## YLuO2I2 in P4mm
a calculation of Ce³⁺'s light (PBEsol ΔSCF and a learned potential's force constants) results
linewidth of each of the two Ce(III) emission sub-bands at 300 K: 160 meV

## Cs2MgPb in P4/nmm
DFT-r2SCAN results
ΔE_f: -0.2 eV per atom

## Rb2PbCl6 in Fm-3m
DFT-HSE06 results
calculated bandgap: 2.3 eV

## Ra2TiTcO6 in Amm2
DFT-r2SCAN results
average volume per atom: 14 Å³ per atom